DFT results

Cu in Fm-3m (at 1.5 GPa) was studied in LAK, where its density of states within about 0.2 eV of the Fermi energy equals 0.288 states/eV per atom and its Fermi velocity averaged over the Fermi surface equals 11.48 10⁵ m/s. Within PBE, the yttrium tantalum oxide YTaO$_{4}$ in P$\bar{4}$m2, #115 is found to have a lowest q = 0 optical phonon frequency ν$_{opt}$ (minus sign if imaginary) of -175.5 cm-1, an orientationally averaged electronic relative permittivity ε$_{r}$,∞ of 5.815, a long-wavelength index of refraction (isotropic average) of 2.412 and a birefringence n$_{∥}$ − n$_{⊥}$ relative to the optic axis of -0.282. ordered Hf$_{0.5}$Zr$_{0.5}$O$_{2}$ in Cmmm, #65 (+4.5% shear strain between [100] and [010]) was studied in HSE06@PBE, where its calculated energy band gap equals 5.55 eV. Ti8CN3 in C222 (+1.2% biaxial strain in the (001) plane) was studied in r2SCAN, where its density of states within about 0.4 eV of the Fermi energy equals 0.474 states/eV per atom, its E$_{strain}$ equals 3.325 meV atom⁻¹ and its mean biaxial stress (tension positive) equals 3.659 GPa. Within PET-MAD-S 1.6 (machine-learned potential), Ta3Ti2V2C7 in R-3m (+1.5% biaxial strain in the (11-20) plane, other dimensions held) is found to have an E$_{strain}$ of 7.748 meV atom⁻¹ and a mean biaxial stress (tension positive) of 7.842 GPa. the lead hafnium tin oxide Pb$_{2}$HfSnO$_{6}$ in Pmm2, #25 was studied in HSE06, where its calculated energy band gap equals 3.46 eV. Within r2SCAN+rVV10, ordered Ta$_{0.5}$Nb$_{0.5}$C in R$\bar{3}$m, #166 is found to have a density of states within about 0.2 eV of the Fermi energy of 0.324 states/eV per atom and a Fermi velocity averaged over the Fermi surface of 7.876 10⁵ m/s. Within PBEsol, ordered TaSi$_{0.5}$Ge$_{0.5}$ in Immm, #71 is found to have a density of states within about 0.2 eV of the Fermi energy of 0.451 states/eV per atom and a Fermi velocity averaged over the Fermi surface of 6.977 10⁵ m/s. the Li-Pd-Hg-Al compound LiPd$_{4}$HgAl$_{2}$ in R$\bar{3}$m, #166 was studied in PBEsol, where its ΔH$_{f}$ equals -0.65 eV atom⁻¹. Within PBE, the gallium aluminum oxide GaAlO$_{3}$ in R3m, #160 (+0.8% biaxial strain in the (11-20) plane) is found to have a calculated energy band gap of 2.72 eV. Experimentally, GaAlO3 (alloy, R-3c) has a band gap of 6.45 eV (film, XPS energy-loss onset). Within PBE, ScPb2TaO6 in Pmm2 (+1% uniaxial strain along [001]) is found to have an atomic volume of 14.3 A^3/atom. HfZrNi6 in P-6m2 was studied in PET-OMat-S (machine-learned potential), where its isotropic shear modulus μ (Hill approximation) equals 73.85 GPa, its VRH Young's modulus equals 194.6 GPa, its elastic modulus C$_{11}$ equals 278.2 GPa, its elastic modulus C$_{12}$ equals 127.4 GPa, its elastic modulus C$_{13}$ equals 120.3 GPa and its elastic modulus C$_{33}$ equals 308.6 GPa.